First-principles data

GeSb2Se2Te2 (space group R3m) / LDA+SOC (remark: doubtful: it includes the strain energy of another functional's geometry) / heat of formation -0.16 eV atom⁻¹
BaO6SrTe2 (space group Pm) / SevenNet-0+D3(BJ) (machine-learned potential) / heat of formation -2.05 eV atom⁻¹
In2AlGaO6 (indium aluminum gallium oxide) (space group Cm) / MACE-MPA-0+D3(BJ) (machine-learned potential) / heat of formation -2.12 eV atom⁻¹
TiTaSi4 (titanium tantalum silicide) (space group F222) / DFT (PBE) / heat of formation -0.52 eV atom⁻¹
HfS5SeSn2 (space group Cm), sheet, 1 layer / r²SCAN+D3(BJ) / heat of formation -0.87 eV atom⁻¹
SnSi3Ge3C (space group Cm) / DFT (PBEsol) / heat of formation 0.34 eV atom⁻¹
Mn-Co compound MnCo (space group P-6m2) / DFT (PBE) (remark: doubtful: it includes the strain energy of another functional's geometry) / heat of formation 0.06 eV atom⁻¹
C4GeSi3Sn2 (space group P3m1) / DFT (r2SCAN) (remark: doubtful: it includes the strain energy of another functional's geometry) / heat of formation 0.44 eV atom⁻¹
Rb2Bi2Al2O7 (rubidium bismuth aluminum oxide) (space group P-3m1) / DFT (LDA) (remark: doubtful: it includes the strain energy of another functional's geometry) / heat of formation -2.22 eV atom⁻¹
GeO7Sc2Si (space group Cm) / DFT (r2SCAN) / heat of formation -3.10 eV atom⁻¹
byströmite (magnesium antimonate) / DFT (LDA) (remark: doubtful: it includes the strain energy of another functional's geometry) / heat of formation -2.18 eV atom⁻¹ [experimental value: formation enthalpy = -1743 kJ/mol, or -2.007 eV/atom (bystromite (tetragonal), powder, 298.15 K, high-temperature oxide melt solution calorimetry)]
α-Bi2Pd (space group C2/m) / PW91 (remark: doubtful: it includes the strain energy of another functional's geometry) / heat of formation -0.20 eV atom⁻¹
ordered Ga0.5Al0.5As (space group Cm) / DFT (PBEsol) / heat of formation -0.37 eV atom⁻¹
clinopyroxene MgGeO3 (space group C2/c) / DFT (LDA) (remark: doubtful: it includes the strain energy of another functional's geometry) / heat of formation -2.43 eV atom⁻¹ [experimental value: MgGeO3 (phase not stated): formation enthalpy = -1208.3 kJ/mol (298 K)]
Heusler LiNi2Sn / DFT (r2SCAN) / heat of formation -0.22 eV atom⁻¹
O5ScSiY (space group C2) / SevenNet-0 (machine-learned potential) / heat of formation -3.36 eV atom⁻¹
GaLiSSe (space group Cm) / DFT (r2SCAN) (remark: doubtful: it includes the strain energy of another functional's geometry) / heat of formation -1.00 eV atom⁻¹
Ti4NbC2N3 (space group R3m) / SevenNet-0 (machine-learned potential) / heat of formation -1.33 eV atom⁻¹
AlGa3Se2Te2, sheet / DFT (PBEsol) / heat of formation -0.40 eV atom⁻¹
Cd2PSbSr (space group P3m1) / MACE-MPA-0 (machine-learned potential) / heat of formation -0.53 eV atom⁻¹
MoSi8Ta2Ti4W (space group Amm2) / DFT (PBEsol) / heat of formation -0.43 eV atom⁻¹
AsPSnZn (space group Cc) / DFT (PBEsol) / heat of formation -0.17 eV atom⁻¹
GaBAl6N8 (space group Cm) / DFT (PBE) / heat of formation -1.15 eV atom⁻¹
indium(III) oxide (space group C2/m) / r²SCAN+D3(BJ) (remark: doubtful: it includes the strain energy of another functional's geometry) / heat of formation -1.83 eV atom⁻¹ [experimental value: In2O3 (cubic, Ia-3): formation enthalpy = -925.79 kJ/mol (298.15 K)]